{"formula": "tetragonal K5Au4Cd4", "sg": "I4/m", "xc": "r²SCAN", "magnetic moment [μ_B/atom]": 0.00}
{"formula": "tetragonal Ag3Te2", "sg": "P-421m", "xc": "r²SCAN", "ΔE_f [eV atom⁻¹]": -0.07}
{"formula": "URuSi", "sg": "Pnma", "xc": "r²SCAN", "1/α at 30.4 nm (TDDFT) [nm]": 17.1, "1/α at 58.4 nm (TDDFT) [nm]": 8.9, "R(30.4 nm) from TDDFT [%]": 1.56, "R(58.4 nm) from TDDFT [%]": 10.3}
{"formula": "Mg4ZnS5", "sg": "R3m", "xc": "r²SCAN+rVV10", "mass density [g/cc]": 2.45, "energy relative to competing phases [meV per atom]": 57, "E_coh [eV atom⁻¹]": 3.93}
{"formula": "Nb3Mo", "sg": "Fm-3m", "experiment": "Nb3Mo (alloy, Im-3m): electron–phonon coupling constant = 0.573 (by McMillan's formula, McMillan formula)", "xc": "linear response in r²SCAN", "EPC constant λ": 0.84}
{"formula": "Ho6ErS8", "sg": "Fm-3m", "case": "(100) surface", "xc": "GGA-PBEsol", "surface energy σ [J/m^2]": 0.71}
{"formula": "cubic K2LiGaF6", "sg": "Fm-3m", "case": "temperature: 300", "xc": "Boltzmann equation in r²SCAN", "isotropic average of the lattice thermal conductivity at room temperature at the r2SCAN level [W m-1 K-1]": 2.35, "300 K lattice thermal conductivity (LTC) in the lowest-κ direction from r2SCAN Boltzmann transport calculations [W m-1 K-1]": 2.35, "highest-to-lowest directional ratio of lattice thermal conductivity κ_l at room temperature obtained by solving the BTE with r2SCAN force constants": 1.00, "average phonon linewidth-to-frequency ratio at room temperature from the Boltzmann transport equation with r2SCAN [%]": 5.14, "wave-like tunneling fraction of the lattice thermal conductivity at room temperature from the Boltzmann transport equation with r2SCAN [%]": 17.13}
{"formula": "tetragonal CdMnGa4S8", "sg": "P-4", "xc": "HSE06", "calculated smallest valence-to-conduction band separation at the same k-point [eV]": 3.42, "calculated energy gap including spin-orbit interaction [eV]": 3.42}
{"formula": "cubic Mg2OsH6", "sg": "Fm-3m", "xc": "r²SCAN", "calculated smallest valence-to-conduction band separation at the same k-point [eV]": 3.83}
{"formula": "orthorhombic Mn3Fe5", "sg": "Cmmm", "xc": "r²SCAN+DMFT at 600 K with a fixed double counting", "DMFT luminous transmittance of a 10 nm thick metallic film [%]": 17, "E_g from paramagnetic DMFT optics [eV]": 0.0, "∫σ_DMFT(ω)dω/∫σ_band(ω)dω for ħω below 0.5 eV [%]": 58, "DMFT absorption coefficient at 5000 nm [per μm]": 36.4, "5000 nm optical reflectivity within DMFT [%]": 87, "flat-surface solar absorptivity calculated by DMFT [%]": 29.3}
{"formula": "monoclinic Cu2MgSiSe2S2", "sg": "C2", "xc": "r²SCAN+rVV10", "B_0 [GPa]": 77}
{"formula": "SnGeO4", "sg": "Cmmm", "case": "(010) surface", "xc": "r²SCAN+rVV10", "surface energy σ [J/m^2]": 1.56}
{"formula": "BaLa4Cu4FeO13", "sg": "P4/m", "xc": "r²SCAN+U", "shear modulus [GPa]": 60, "Young's modulus [GPa]": 158}
{"formula": "BeCdGe2Sb4", "sg": "I-4", "xc": "r²SCAN", "atomic volume [A^3/atom]": 28.4}
{"formula": "orthorhombic ordered Mg0.75Cd0.25Se", "sg": "Pmn21", "xc": "G₀W₀@r²SCAN (with r²SCAN's spin-orbit coupling added)", "calculated direct QP gap (G₀W₀+SOC) [eV]": 3.76, "calculated difference between the direct and fundamental band gaps (G0W0+SOC) [eV]": 0.00}
{"formula": "Sn4TeS3", "sg": "Pm", "xc": "HSE06", "calculated VBM–CBM gap [eV]": 0.73}
{"formula": "monoclinic PbS3(100)", "sg": "P21/m", "xc": "r²SCAN+rVV10", "surface energy σ [J/m^2]": 0.23}
{"formula": "orthorhombic Cu2GeO3", "sg": "Cmc21", "xc": "Boltzmann equation in r²SCAN", "wave-like tunneling fraction of the lattice thermal conductivity at room temperature from the Boltzmann transport equation with r2SCAN [%]": 15.75, "highest-to-lowest directional ratio of lattice thermal conductivity κ_l at room temperature obtained by solving the BTE with r2SCAN force constants": 1.64, "300 K lattice thermal conductivity (LTC) in the lowest-κ direction from r2SCAN Boltzmann transport calculations [W m-1 K-1]": 1.68, "mean phonon Γ/ω (r2SCAN, 300 K) [%]": 4.3, "isotropic average of the lattice thermal conductivity at room temperature at the r2SCAN level [W m-1 K-1]": 2.1}
{"formula": "orthorhombic K2Se5", "sg": "P212121", "xc": "r²SCAN+rVV10", "shear modulus [GPa]": 9, "Young's modulus [GPa]": 22}
{"formula": "orthorhombic SrAg4Si2", "sg": "Cmmm", "xc": "r²SCAN", "atomic volume [A^3/atom]": 19.4}
{"formula": "In2TeSe", "sg": "P-6m2", "xc": "QSGW", "calculated VBM–CBM gap [eV]": 1.28}
{"formula": "high-temperature clinoenstatite (MgSiO3)", "sg": "C2/c", "xc": "r²SCAN", "lattice thermal conductivity along the most conductive direction at room temperature (r2SCAN) [W m-1 K-1]": 12.10}
{"formula": "orthorhombic ordered PbZr0.2Ti0.8O3", "sg": "Cmm2", "xc": "r²SCAN", "mass density [g/cc]": 7.73, "energy relative to competing phases [meV per atom]": 10, "E_coh [eV atom⁻¹]": 5.82}
{"formula": "tetragonal PtAg8(110)", "sg": "I4/mmm", "xc": "r²SCAN", "surface energy σ [J/m^2]": 1.03}
{"formula": "Sc3ZnGa3", "sg": "C2/m", "xc": "r²SCAN", "mass density [g/cc]": 5.16, "energy relative to competing phases [meV per atom]": 25, "E_coh [eV atom⁻¹]": 3.78, "DOS at the Fermi level [per eV per atom]": 0.48}
{"formula": "tetragonal Li2HgSiSe4", "sg": "I-42m", "xc": "HSE06", "ΔE_f [eV atom⁻¹]": -0.84}
{"formula": "monoclinic KScH2As2O8", "sg": "C2/c", "xc": "BSE on r²SCAN", "linear dichroism at the O 1s absorption edge [Mb]": 5.76, "energy of the first O K-edge peak below the conduction band minimum (BSE) [eV]": 2.6}
{"formula": "tetragonal HfSiO4", "sg": "I41/amd", "xc": "HSE06 with spin-orbit coupling", "E_g,dir − E_g (HSE06+SOC) [eV]": 0.39, "HSE06 band gap reduction due to spin-orbit coupling [eV]": 0.00}
{"formula": "L12 Mn3Sb", "sg": "Pm-3m", "xc": "r²SCAN", "B_0 [GPa]": 71}
{"formula": "hexagonal Zr5Pb3Sn", "sg": "P63/mcm", "xc": "r²SCAN", "bulk resistivity at room temperature [μΩ cm]": 49.6}
{"formula": "Zn4Al", "sg": "R-3m", "xc": "r²SCAN", "shear modulus [GPa]": 17, "Young's modulus [GPa]": 49}
{"formula": "hexagonal SmNbB4", "sg": "P6/mmm", "xc": "r²SCAN", "phonon contribution to the resistivity at room temperature along the best-conducting axis [μΩ cm]": 6.99}